First-principles data

Task: estimate the r2SCAN+U result for Sr7Cu16FeO24 (space group C2).
Answer: largest atomic moment 3.49 μB, magnetisation 0.07 T and lead of parallel spins over the best other order -144.5 meV per magnetic atom

Q: What does r2SCAN+rVV10 give for Hf2CoIn (space group Fm-3m)?
A: The largest atomic moment is 1.88 μB, the magnetisation is 0.00 T, the size of the spin polarisation at Fermi level is 0.00 % and the lead of parallel spins over the best other order is -18 meV per magnetic atom.

Q: What does GGA-PBEsol give for Sc2VAl3 (space group R-3m) (remark: the magnetic order is undecided)?
A: The largest atomic moment is 0.56 μB, the magnetisation is 0.11 T, the size of the spin polarisation at Fermi level is 13 % and the lead of parallel spins over the best other order is 3 meV per magnetic atom.

Q: What does r²SCAN give for Cu16Zn8Sn7WS32 (space group I-4) (remark: the magnetic order is undecided)?
A: The largest atomic moment is 0.95 μB, the magnetisation is 0.02 T and the lead of parallel spins over the best other order is 0.0 meV per magnetic atom.

Task: estimate the r2SCAN+U result for SnMo5O8 (space group P2_1/c) (remark: the magnetic order is undecided).
Answer: largest atomic moment 1.37 μB and magnetisation 0.00 T

Q: What does r²SCAN give for Mn3Ga4 (space group P4/mmm)?
A: The largest atomic moment is 3.48 μB, the magnetisation is 0.38 T, the size of the spin polarisation at Fermi level is 12 % and the lead of parallel spins over the best other order is -4 meV per magnetic atom.

Q: What does r2SCAN+rVV10 give for Mo3ReSb4O4F36 (space group P1) (remark: the magnetic order is undecided)?
A: The largest atomic moment is 0.34 μB, the magnetisation is 0.02 T and the lead of parallel spins over the best other order is 0.0 meV per magnetic atom.

Task: estimate the r²SCAN result for Mn4Ir7Ge6 (space group Im-3m) (remark: the magnetic order is undecided).
Answer: largest atomic moment 4.19 μB, magnetisation 0.83 T, size of the spin polarisation at Fermi level 36 % and lead of parallel spins over the best other order 4 meV per magnetic atom
When it is measured, the ordered moment is 4.11 μB (for Mn, 10 K, neutron powder diffraction).

Q: What does r²SCAN give for Sr24HoIr7O48 (space group P-1) (remark: 4f moments left out; the magnetic order is undecided)?
A: The largest atomic moment is 1.21 μB, the magnetisation is 0.00 T, the size of the spin polarisation at Fermi level is 39 % and the lead of parallel spins over the best other order is -15 meV per magnetic atom.

Task: estimate the r²SCAN result for Ba2CuHgO4 (Hg1201) (space group P4/mmm).
Answer: largest atomic moment 0.48 μB, magnetisation 0.00 T and lead of parallel spins over the best other order -52 meV per magnetic atom

Q: What does r²SCAN give for Ni4Pt4Ga (space group I4/mmm)?
A: The largest atomic moment is 0.79 μB, the magnetisation is 0.36 T, the size of the spin polarisation at Fermi level is 58 % and the lead of parallel spins over the best other order is 25 meV per magnetic atom.

Task: estimate the r2SCAN+U result for Li4NpO5 (space group I4/m).
Answer: largest atomic moment 1.00 μB, magnetisation 0.00 T and lead of parallel spins over the best other order -4 meV per magnetic atom

Q: What does r²SCAN give for magnesioferrite (magnesium ferrite)?
A: The largest atomic moment is 3.92 μB, the magnetisation is 0.00 T and the lead of parallel spins over the best other order is -26 meV per magnetic atom.
In the lab, it shows an ordered moment of 3.89 μB (spinel, for Fe, Fe3+ on tetrahedral A site, 14 mol% Mg on A sites, neutron diffraction) and a saturation magnetisation of 0.14 T (spinel, 293 K).

Task: estimate the HSE result for Ti2VO4 (space group Fdd2).
Answer: largest atomic moment 2.00 μB, magnetisation 0.16 T and lead of parallel spins over the best other order 9 meV per magnetic atom

Task: estimate the r²SCAN result for Sc6Al2O (space group Fm-3m) (remark: the magnetic order is undecided).
Answer: largest atomic moment 0.14 μB, magnetisation 0.00 T, size of the spin polarisation at Fermi level 0.00 % and lead of parallel spins over the best other order -1 meV per magnetic atom

Task: estimate the r²SCAN result for BaOsO3 (space group Pm-3m).
Answer: largest atomic moment 0.85 μB, magnetisation 0.00 T, size of the spin polarisation at Fermi level 0.00 % and lead of parallel spins over the best other order -7 meV per magnetic atom

Q: What does r2SCAN+rVV10 give for KFeH4P4O14 (space group P-1)?
A: The largest atomic moment is 4.01 μB, the magnetisation is 0.00 T and the lead of parallel spins over the best other order is -4 meV per magnetic atom.

Task: estimate the r2SCAN+rVV10 result for NiAs-type vanadium phosphide (space group P6_3/mmc).
Answer: largest atomic moment 1.09 μB, magnetisation 0.00 T, size of the spin polarisation at Fermi level 0.00 % and lead of parallel spins over the best other order -47 meV per magnetic atom

Q: What does r²SCAN give for Hg2Ir2O7 (space group Fd-3m) (remark: the magnetic order is undecided)?
A: The largest atomic moment is 0.22 μB, the magnetisation is 0.10 T, the size of the spin polarisation at Fermi level is 4 % and the lead of parallel spins over the best other order is -1 meV per magnetic atom.

Q: What does r2SCAN+rVV10 give for Gd3BiO3 (space group C2/m)?
A: The largest atomic moment is 6.86 μB, the magnetisation is 0.00 T and the lead of parallel spins over the best other order is -9 meV per magnetic atom.

Q: What does r²SCAN give for Rb2EuF5 (space group Pnma) (remark: the magnetic order is undecided)?
A: The largest atomic moment is 5.88 μB, the magnetisation is 0.00 T and the lead of parallel spins over the best other order is 0.0 meV per magnetic atom.

Task: estimate the r²SCAN result for CeMn2Si2 (space group I4/mmm) (remark: the magnetic order is undecided).
Answer: largest atomic moment 3.44 μB, magnetisation 0.14 T, size of the spin polarisation at Fermi level 21 % and lead of parallel spins over the best other order -98 meV per magnetic atom

Q: What does r2SCAN+rVV10 give for CrTe3 (space group P21/c)?
A: The largest atomic moment is 3.13 μB, the magnetisation is 0.00 T and the lead of parallel spins over the best other order is -1 meV per magnetic atom.

Q: What does r2SCAN+rVV10 give for NaCoPO4 (sodium cobalt phosphate) (space group Pnma)?
A: The largest atomic moment is 2.54 μB, the magnetisation is 0.00 T and the lead of parallel spins over the best other order is -9 meV per magnetic atom.